Calculated properties

Compound  Space group  Case  Functional  Result  measured
La8P4Se2S  C2/m  -0.8% uniaxial strain along [010]  r2SCAN  a-axis lattice constant 12.05 Å; cell parameter along the b axis 11.97 Å; lattice parameter c 8.538 Å; crystal density 5.421 g/cc; average nearest-neighbor distance 2.971 Å; minimum first-shell coordination distance d_min of La 2.936 Å  -
C₈H₆Se₂  P2₁/c  -  r2SCAN+D3(BJ)  a-axis lattice constant 9.357 Å; cell parameter along the b axis 5.730 Å; lattice parameter c 7.843 Å; crystal density 2.244 g/cc; average nearest-neighbor distance 1.215 Å; interaxial angle β in the conventional cell 113.7 °  -
HgZn₄S₂Te₃  Cm  (001) in-plane biaxial strain of -0.75%  HSE06  a-axis lattice constant 13.79 Å; cell parameter along the b axis 4.184 Å; lattice parameter c 10.27 Å; crystal density 5.803 g/cc; average nearest-neighbor distance 2.455 Å; minimum first-shell coordination distance d_min of Te 2.624 Å  -
Mg₂RhCuO₆  R3  -  r2SCAN  a-axis lattice constant 5.057 Å; lattice parameter c 13.44 Å; crystal density 5.207 g/cc; average nearest-neighbor distance 1.950 Å; minimum first-shell coordination distance d_min of Rh 1.929 Å; distance from Rh to its farthest first-shell neighbor 2.010 Å  -
Sc2CrNi9  P4/mmm  -  PBEsol  a-axis lattice constant 3.590 Å; lattice parameter c 10.82 Å; crystal density 7.980 g/cc; average nearest-neighbor distance 2.484 Å; minimum first-shell coordination distance d_min of Ni 2.429 Å; distance from Ni to its farthest first-shell neighbor 2.648 Å  -
WCo₅  Cmmm  (001) in-plane biaxial strain of -1.2%  PBEsol  a-axis lattice constant 3.485 Å; cell parameter along the b axis 10.38 Å; lattice parameter c 3.577 Å; crystal density 12.28 g/cc; average nearest-neighbor distance 2.428 Å; minimum first-shell coordination distance d_min of Co 2.387 Å  -
Sr2Cu2O5  Pbam  +1.2% uniaxial strain along [100]  r2SCAN  a-axis lattice constant 5.544 Å; cell parameter along the b axis 10.85 Å; lattice parameter c 3.691 Å; crystal density 5.717 g/cc; average nearest-neighbor distance 2.022 Å; minimum first-shell coordination distance d_min of Cu 1.844 Å  Sr2Cu2O5 (Pbam): a = 5.424, b = 10.837, c = 3.731 Å (powder X-ray diffraction, on the paper's own axes)
Y₆AgIn₅  Cmmm  -  r2SCAN  a-axis lattice constant 5.303 Å; cell parameter along the b axis 15.92 Å; lattice parameter c 7.431 Å; crystal density 6.432 g/cc; average nearest-neighbor distance 3.203 Å; minimum first-shell coordination distance d_min of Y 3.178 Å  -